Calculated properties

Na8Ta9N18 (P-31m, #162) by r2SCAN -> formation energy from the elements -1.06 eV/atom
MgFeGe2O6 (C2/c, #15) by r2SCAN+U -> K_0 132 GPa
CoAl2O4 spinel by r2SCANh -> calculated direct gap E_g^dir 4.15 eV, mass per unit volume 4.46 g/cm^3, energy relative to competing phases -52 meV per atom; vs measured: density = 4370 kg/m³, or 4.37 g/cm³ (291 K); CoAl2O4 (Fd-3m): band gap = 3.9 eV (powder, nanostructure, diffuse reflectance)
MgZr12Al3 (P-6m2) by r2SCAN -> mass per unit volume 5.81 g/cm^3, energy relative to competing phases 26 meV per atom, cohesive energy E_c 5.26 eV/atom, total density of states (TDOS) at E_F 0.98 per eV per atom
CoPt7 (Fm-3m) by r2SCAN -> formation energy from the elements -0.08 eV/atom
K2AlBrCl4 (Pbcm, #57) by HSE06 -> calculated direct gap E_g^dir 4.87 eV
Li6Sn8SbBr24 (C2/c, #15) by HSEsol -> calculated bandgap 1.79 eV
Ba7BiCu4Ir4O24 (P-1, #2) by r2SCAN+U -> G-modulus 51 GPa, modulus of elasticity in tension 134 GPa
Sc2WO6 (Pbcn, #60) by HSE06 -> calculated direct gap E_g^dir 4.40 eV, calculated band gap in the presence of spin-orbit coupling 4.34 eV
Bi2O3 (P2_1/m, #11) by r2SCAN+rVV10 -> net magnetization 0.00 μB per atom
Ti16Ru15Te (Fm-3m, #225), dilute solid solution of tellurium by r2SCAN (remark: with the Te on Ti) -> dopant solution energy 0.37 eV, E_sol(dopant) at the solubility limit 0.97 eV, volume change per dopant atom 4.1 Å3, dopant–vacancy binding energy 0.53 eV
LaCu2AlS4 (P3121) by r2SCAN+rVV10 -> G-modulus 35 GPa, modulus of elasticity in tension 92 GPa
Pa(OH)5·H2O (Cm, #8) by r2SCAN+rVV10 -> V/N 8.4 Å^3/atom
CaZnPbAs2 (R3m, #160) by rev-vdW-DF2 -> V/N 25.9 Å^3/atom
LiSrLa3ZnSb2O12 (P2_1, #4) by r2SCAN -> V/N 12.8 Å^3/atom
Sc2Rh3Ga9 (31-4) surface (C2/c, #15) by r2SCAN -> surface energy per unit area 1.52 J m⁻²